First-principles data

Compound & Space group & Case & experiment & Method & Remark & Result \\
\hline
2H-LaBr2 & - & compare: mixture & volume = 33.71 Å³/atom (diffraction) & RPBE & - & volume calculated with the RPBE functional 43.68 A^3/atom; RPBE formation energy -1.812 eV per atom; maximum local magnetic moment (RPBE) 0.37 μ_B \\
Rb2AgRhBr6 & P-3m1 & - & - & r2SCAN+rVV10 & - & magnetic moment per atom 0.0 μB per atom \\
tetragonal KNi2S2 & I4/mmm, #139 & double counting: fixed, kelvin: 600 & - & PBEsol+DMFT at 600 K with a fixed double counting & - & magnetic-ion contribution to the states at the poorer edge of the DMFT gap (0 if there is no gap or a wide band sets it) 0.0 % \\
AlB2-type NbB2 & P6/mmm, #191 & - & density = 7000 kg/m³ (hexagonal), cohesive energy = 7.05 eV per atom (hexagonal, atomization energy from thermochemical data at 298 K) & GGA-PBE & - & theoretical density 6.83 g cm⁻³; atomization energy per atom 7.23 eV per atom; DOS at the Fermi level 0.35 per eV per atom \\
orthorhombic K2AgAuS2 & Pmma, #51 & - & - & r²SCAN & - & magnetic moment per atom 0.0 μB per atom \\
orthorhombic UAlB4 & Cmmm, #65 & - & - & r²SCAN & - & largest site-resolved magnetic moment 1.50 μ_B; saturation magnetic polarisation J_s 0.00 T; abs((N_↑ − N_↓)/(N_↑ + N_↓)) at E_F 0.0 %; energy of the lowest non-ferromagnetic order relative to the ferromagnetic state -35 meV per magnetic atom \\
antiperovskite PdCu3N & - & - & - & r²SCAN & - & magnetic moment per atom 0.0 μB per atom \\
calcium-intercalated graphite (CaC6) & - & - & - & r2SCAN+rVV10 & - & theoretical density 2.59 g cm⁻³; atomization energy per atom 7.00 eV per atom; DOS at the Fermi level 0.199 per eV per atom \\
monoclinic FeO(OH) & Cm, #8 & - & FeO(OH) (goethite, Pnma): density = 4.26 g/cm³ (printed as specific gravity) & r2SCAN+U & - & theoretical density 3.01 g cm⁻³; ΔE vs. competing phases 133 meV/atom \\
monoclinic Hg4O2BrF & Pc, #7 & - & - & r2SCAN+D4 & - & magnetic moment per atom 0.0 μB per atom \\
cubic RbAuCl2 & Pa-3, #205 & - & - & r²SCAN & - & B_0 10 GPa \\
rhombohedral NaAl(CN2)2 & R-3m, #166 & - & - & HSE06 & - & magnetic moment per atom 0.0 μB per atom \\
orthorhombic Li2ZnAl2S5 & Pna21, #33 & - & - & r²SCAN & - & theoretical density 2.46 g cm⁻³; ΔE vs. competing phases 25 meV/atom; atomization energy per atom 4.01 eV per atom \\
Na2CoO3 & Cmc21 & - & - & GGA-PBE & - & average volume per atom 15 A^3/atom \\
monoclinic Na2ZnSiO4 & Pc, #7 & - & density = 3.4 g/cm³ (single crystal) & r²SCAN & - & theoretical density 3.39 g cm⁻³; ΔE vs. competing phases -19 meV/atom; atomization energy per atom 4.80 eV per atom \\
hexagonal CoSe & P63/mmc, #194 & - & - & GGA-PBEsol & - & computed band gap 0.0 eV \\
trigonal CaSn2P2 & P-3m1, #164 & - & - & r²SCAN & - & formation enthalpy -0.6 eV per atom \\
hexagonal Ti2VIr3Ga3 & P63/mmc, #194 & - & - & GGA-PBE & - & formation enthalpy -0.6 eV per atom \\
cubic ScH3 & - & - & - & HSE06 & - & computed band gap 0.0 eV \\
tetragonal BaZnO2 & I-42d, #122 & - & - & r²SCAN & - & formation enthalpy -2.2 eV per atom \\
GdCo2Ni4Si4 & Amm2 & - & - & r²SCAN & - & modulus of rigidity 92 GPa; modulus of elasticity in tension 237 GPa \\
V8O9 & P-1 & - & - & r2SCAN+U & - & theoretical density 5.29 g cm⁻³; ΔE vs. competing phases 8 meV/atom; DOS at the Fermi level 0.38 per eV per atom \\
rhombohedral Pa2OsSe & R-3m, #166 & - & - & r²SCAN & - & modulus of rigidity 39 GPa; modulus of elasticity in tension 105 GPa \\
cubic Tl3TaS4 & P-43m, #215 & - & Tl3TaS4 (I-43m): band gap = 2.6 eV & HSEsol & - & computed lowest direct bandgap 4.13 eV; theoretical density 3.50 g cm⁻³; ΔE vs. competing phases 67 meV/atom \\
Y3Ir4Ga4 & Immm & - & - & GGA-PBE & - & modulus of rigidity 30.1 GPa; modulus of elasticity in tension 84 GPa \\
rhombohedral MgCO3 & R32, #155 & - & - & HSE06 & - & magnetic moment per atom 0.0 μB per atom \\
Cs2NaBiO4 & P21/m & - & - & GGA-PBE & - & formation enthalpy -1.3 eV per atom \\
monoclinic Be2SbO2 & P21/c, #14 & - & - & HSE06 & - & computed band gap 0.6 eV \\
CdXe2Br2 & P-3m1 & - & - & r2SCAN+D4 & - & average volume per atom 40 A^3/atom \\
trigonal LaAcUO6 & P3m1, #156 & - & - & r²SCAN & - & B_0 153 GPa \\
tetragonal Mn2TaO6 & P42/mnm, #136 & - & - & r²SCAN & the magnetic order is undecided & largest site-resolved magnetic moment 2.81 μ_B; saturation magnetic polarisation J_s 0.00 T; abs((N_↑ − N_↓)/(N_↑ + N_↓)) at E_F 0.0 %; energy of the lowest non-ferromagnetic order relative to the ferromagnetic state -2.2 meV per magnetic atom \\
hexagonal TmMg3TlPb3 & P63/mmc, #194 & - & - & r²SCAN & - & theoretical density 8.50 g cm⁻³; DOS at the Fermi level 0.368 per eV per atom \\